compound & space group & case & measured & theory & remark & result \\
\hline
orthorhombic In₃Al₂N₅ & Imm2 & - & Al0.40In0.60N (alloy, P63mc): optical gap = 2.3 eV (film, 298 K, apparent gap, high residual carrier concentration, optical transmittance) & HSE06 hybrid DFT & - & calculated widest gap in the density of states around EF 1.564 eV; calculated energy separation between the highest filled and lowest empty states 1.564 eV \\
Ga4Al3P4As3 & R3m & Zn substituting for Al (site 3 of 3), 1 in 9 & - & r2SCAN+rVV10 & - & calculated widest gap in the density of states around EF 1.280 eV; calculated energy separation between the highest filled and lowest empty states 0.000 eV \\
monoclinic aluminium niobate (AlNbO₄) & C2/c & Hᵢ⁰ defect, 24-site supercell & - & rev-vdW-DF2 & - & calculated widest gap in the density of states around EF 2.676 eV; calculated energy separation between the highest filled and lowest empty states 0.000 eV \\
orthorhombic In₃Al₃B₂N₈ & Cmm2 & Pb_In defect (site 2 of 2), sublattice concentration 1/6 & - & r2SCANh & doubtful: the run may have ended in a false, metastable or unconverged electronic or spin state & calculated widest gap in the density of states around EF 0.704 eV; calculated energy separation between the highest filled and lowest empty states 0.000 eV; net magnetic moment of the simulation cell (spin only) 0.000 μ_B; highest spin magnetic moment among all atomic sites 0.000 μ_B \\
monoclinic CdGePAs & Cc & - & - & HSE06 hybrid DFT & - & calculated widest gap in the density of states around EF 1.035 eV; calculated energy separation between the highest filled and lowest empty states 1.035 eV \\
Ba3GeO5 & P-43m & Na substituting for Ba, 1 in 12 & - & HSE06 hybrid DFT & - & calculated widest gap in the density of states around EF 3.766 eV; calculated energy separation between the highest filled and lowest empty states 0.000 eV; net magnetic moment of the simulation cell (spin only) 1 μ_B; highest spin magnetic moment among all atomic sites 0.292 μ_B \\
Al6C3N2 & R-3m & - & - & PBE0 & - & calculated widest gap in the density of states around EF 1.157 eV; calculated energy separation between the highest filled and lowest empty states 1.157 eV \\
SiP & P-3m1 & Ge substituting for Si, 1 in 18 & undoped SiP (Cmc21): band gap = 1.71 eV & HISS & - & calculated widest gap in the density of states around EF 1.189 eV; calculated energy separation between the highest filled and lowest empty states 1.189 eV \\
cubic Ba₂OsH₆ & Fm3̄m & V_H⁰ defect, 36-site supercell & - & SCAN & - & calculated widest gap in the density of states around EF 1.077 eV; calculated energy separation between the highest filled and lowest empty states 1.077 eV \\
rhombohedral rubidium hexafluorobismuthate (RbBiF₆) & R3̄ & Oᵢ⁰ defect, 24-site supercell & - & r2SCAN+D3(BJ) & doubtful & calculated widest gap in the density of states around EF 3.346 eV \\
lithium niobate-type zinc metagermanate & - & Ta_Ge defect, sublattice concentration 1/8 & - & HSE06 hybrid DFT & - & calculated widest gap in the density of states around EF 3.435 eV; calculated energy separation between the highest filled and lowest empty states 0.000 eV \\
chalcopyrite copper aluminium diselenide & - & Sn_Se defect, sublattice concentration 1/16 & undoped CuAlSe2 (chalcopyrite, I-42d): band gap = 2.65 eV (110 K, direct) & HSE06 hybrid DFT & - & calculated widest gap in the density of states around EF 0.667 eV; calculated energy separation between the highest filled and lowest empty states 0.000 eV; net magnetic moment of the simulation cell (spin only) 0.000 μ_B; highest spin magnetic moment among all atomic sites 0.000 μ_B \\